DFT results

Formula  Symmetry  System  experiment  Method  Remark  Result
In26GaP27  No. 216  -  -  HSE  -  theoretical band gap 1.45 eV
Cd4BeTe5  No. 160  -  -  r²SCAN  -  shear modulus 15 GPa; Young's modulus 40 GPa
Mn  No. 229  -  Mn (α (A12), I-43m): ordered moment 0.5 μB (for Mn, 24g2 site)  r²SCAN  -  largest atomic moment 3.83 μB; magnetisation 0.00 T; size of the spin polarisation at Fermi level 0.00 %; lead of parallel spins over the best other order -259 meV per magnetic atom
Ti4Co4Ge7  I4/mmm  -  -  r²SCAN  -  shear modulus 103 GPa; Young's modulus 258 GPa
Ba2CaMgAl2F14  C2/c  -  -  HSE  -  theoretical least direct gap 9.87 eV
ilmenite-type LiTaO3  -  -  LiTaO3 (hexagonal, R3c): formation enthalpy -1419.2 kJ/mol, or -2.9418 eV/atom (298 K)  HSE  -  formation energy -2.76 eV per atom
Ti3RhC2(0001) surface  No. 194  -  -  r²SCAN  on the Rh side of (0001), next to Rh  energy of H2's fragments side by side in r2SCAN -1.14 eV
ThRu3Si2(21-31) surface  No. 191  -  -  r²SCAN  -  surface energy 1.97 J/m²
Au8Sn3  No. 12  -  -  r2SCAN+rVV10  -  density 14.72 g/cm³; energy above competing phases 56 meV/atom; cohesive energy 3.74 eV/atom; states at Fermi level 0.27 per eV per atom
BiMnO(AsO4)  No. 2  -  -  r2SCAN+U  -  formation energy -1.69 eV per atom
CuCd2InS4(010) surface  No. 8  -  -  r²SCAN  -  surface energy 0.43 J/m²
MgTiGa2(211) surface  No. 123  -  -  r²SCAN  -  surface energy 1.27 J/m²
Y16Zr15GeO56  No. 166  -  -  r²SCAN  -  theoretical band gap 3.37 eV
TaNb2C2  No. 71  -  -  r²SCAN  -  shear modulus 138 GPa; Young's modulus 348 GPa
CrUO4  No. 60  -  -  HSE  -  formation energy -3.09 eV per atom
BaRu2O8  No. 12  -  -  r²SCAN  -  bulk modulus 31 GPa
Mg12Cu4Zn8Sn12N  No. 156  spin polarisation off  -  r²SCAN  -  volume 20.7 Å³ per atom
Cs2Se  Pnma  -  -  r2SCAN+rVV10  -  shear modulus 6 GPa; Young's modulus 15 GPa
Sr3Zr2O7  No. 139  -  -  HSE  -  theoretical least direct gap 5.03 eV
NaF  F-43m  -  NaF (Fm-3m): volume 12.49 Å³/atom (341 K, diffraction)  r²SCAN  -  volume 16.2 Å³ per atom
Mo2MnB2(310) surface  No. 127  -  -  r²SCAN  -  work function 4.29 eV
KAu2Zn2(116) surface  No. 139  -  -  r2SCAN+rVV10  -  work function 3.38 eV
ZnGa2GeN4  No. 121  -  ZnGa2GeN4 (alloy, P63mc): band gap 3.02 eV  HSE06+D3  -  theoretical least direct gap 3.16 eV; theoretical band gap with spin-orbit coupling 3.16 eV; density 6.24 g/cm³; energy above competing phases 9 meV/atom
ordered Mg0.4Cd0.6Se  No. 119  -  -  r2SCAN+rVV10  -  bulk modulus 53 GPa